Simulation summary

Hg3ZnTe4 (space group I-42m); DFT-HSE06; calculated widest gap near the Fermi level: 0.390 eV; calculated gap between filled and empty levels: 0.390 eV
Ag₂Hg₇P₈Br₆ (space group C2/m, monoclinic), Zn dopant on an Ag site (ZnAg), 1 out of 4; DFT-HSE06; calculated widest gap near the Fermi level: 1.178 eV; calculated gap between filled and empty levels: 0.000 eV
In₄Ga₄Se₇Te (space group Pm, monoclinic), Hg dopant on an In site (HgIn) (site 1 of 4), 1 out of 8; HSE06+D3(BJ); calculated widest gap near the Fermi level: 0.876 eV; calculated gap between filled and empty levels: 0.000 eV
NaBa₃RuO₆ (space group R3̄c, rhombohedral), Fe dopant on a Ru site (FeRu), 1 out of 4; DFT-HSE06 (remark: not the ground state); calculated widest gap near the Fermi level: 2.503 eV; calculated gap between filled and empty levels: 2.503 eV; net spin moment of the cell: 12 μB
Ga2Te3 (space group I41md), Ti substituting for Ga, 1 in 12; GW (G0W0@r2SCAN) (remark: doubtful); calculated widest gap near the Fermi level: 0.943 eV; calculated gap between filled and empty levels: 0.943 eV; vs measured: undoped Ga2Te3 (sphalerite type, F-43m): band gap = 1.1 eV
NaIO₃ (space group Pnma, orthorhombic), neutral O vacancy (VO) (site 2 of 2), supercell of 40 atoms; r2SCAN0; calculated widest gap near the Fermi level: 4.735 eV; calculated gap between filled and empty levels: 4.735 eV
HP2-SiS₂, Ge dopant on a S site (GeS) (site 3 of 6), 1 out of 24; DFT-HSE06; calculated widest gap near the Fermi level: 2.687 eV; calculated gap between filled and empty levels: 2.687 eV
2H-SiC (space group P6₃mc, hexagonal); r2SCAN+D3(BJ); calculated widest gap near the Fermi level: 2.664 eV; calculated gap between filled and empty levels: 2.664 eV; vs measured: band gap = 3.2 eV (2H)
CuGaSiSe₄ (space group I4̄, tetragonal); DFT-r2SCAN; calculated widest gap near the Fermi level: 1.881 eV; calculated gap between filled and empty levels: 1.881 eV
MnHfAs₂O₈ (space group I4̄m2, tetragonal); DD-RSH-CAM (remark: not the ground state); calculated widest gap near the Fermi level: 6.057 eV; calculated gap between filled and empty levels: 6.057 eV; largest spin moment on one atom: 4.584 μB
Cd₇ZnS₂Se₆ (space group Pm, monoclinic), As dopant on a S site (AsS) (next to 3 Cd and 1 Zn), 1 out of 4; HSEsol (remark: doubtful); calculated widest gap near the Fermi level: 0.529 eV
rhombohedral Bi2Se3 (space group R-3m); HSE06+D3(BJ); calculated widest gap near the Fermi level: 0.698 eV; calculated gap between filled and empty levels: 0.698 eV; vs measured: band gap = 0.22 eV (rhombohedral tetradymite, 10 K, luminescence)
Y₂OS₂ (space group P2₁/c, monoclinic), Te dopant on a S site (TeS) (5-fold site), 1 out of 16; DFT-r2SCAN; calculated widest gap near the Fermi level: 2.593 eV; calculated gap between filled and empty levels: 2.593 eV
Sn₅S₆Se₄ (space group P3m1, trigonal); HSE06+D3(BJ); calculated widest gap near the Fermi level: 1.328 eV; calculated gap between filled and empty levels: 1.328 eV; vs measured: SnS1.2Se0.8 (alloy, P-3m1): band gap = 1.71 eV (300 K, piezoreflectance)
Cd₅S₃Se₂ (space group Immm, orthorhombic), neutral Se vacancy (VSe), supercell of 30 atoms; DFT-HSE06; calculated widest gap near the Fermi level: 0.738 eV; calculated gap between filled and empty levels: 0.000 eV
TlAsTe2 (space group R3m); DFT-HSE06; calculated widest gap near the Fermi level: 0.708 eV; calculated gap between filled and empty levels: 0.708 eV; vs measured: TlAsTe2 (amorphous): optical gap = 0.62 eV (300 K)
Mg6NiO8 (space group Fm-3m); MS0; calculated widest gap near the Fermi level: 3.062 eV; calculated gap between filled and empty levels: 2.268 eV
KFeMo₂O₈ (space group P3̄m1, trigonal); DFT-PBEsol; calculated widest gap near the Fermi level: 0.846 eV; calculated gap between filled and empty levels: 0.846 eV
orthorhombic MgSiN₂, Sb dopant on a Mg site (SbMg), with 6.25% antimony; r2SCANh (remark: doubtful: the cell isn't fully relaxed); calculated widest gap near the Fermi level: 1.672 eV; calculated gap between filled and empty levels: 1.672 eV; net spin moment of the cell: 1 μB; largest spin moment on one atom: 0.200 μB; vs measured: undoped MgSiN2 (wurtzite-type superstructure, orthorhombic, Pna21): band gap = 5.6 eV (powder, X-ray absorption and emission spectroscopy)
BaZrSiO₅ (space group C2/c, monoclinic); HISS; calculated widest gap near the Fermi level: 6.586 eV; calculated gap between filled and empty levels: 6.586 eV
Mg₂HfTiN₄ (space group P2/m, monoclinic), neutral Ti vacancy (VTi), supercell of 32 atoms; DFT-r2SCAN (remark: doubtful: the moment doesn't fit the electron count, so bands are partly filled on this k-mesh); calculated widest gap near the Fermi level: 0.431 eV; calculated gap between filled and empty levels: 0.000 eV
MgZn₂Te₃ (space group I4̄m2, tetragonal), neutral Te vacancy (VTe) (next to 4 Zn), supercell of 30 atoms; evGW0@r2SCAN; calculated widest gap near the Fermi level: 2.905 eV; calculated gap between filled and empty levels: 2.905 eV
Ruddlesden-Popper Ba₂ZrO₄; DFT-HSE06; calculated widest gap near the Fermi level: 4.608 eV; calculated gap between filled and empty levels: 4.608 eV
In₄Al₂NP₅ (space group Pm, monoclinic); HSEsol; calculated widest gap near the Fermi level: 0.383 eV; calculated gap between filled and empty levels: 0.383 eV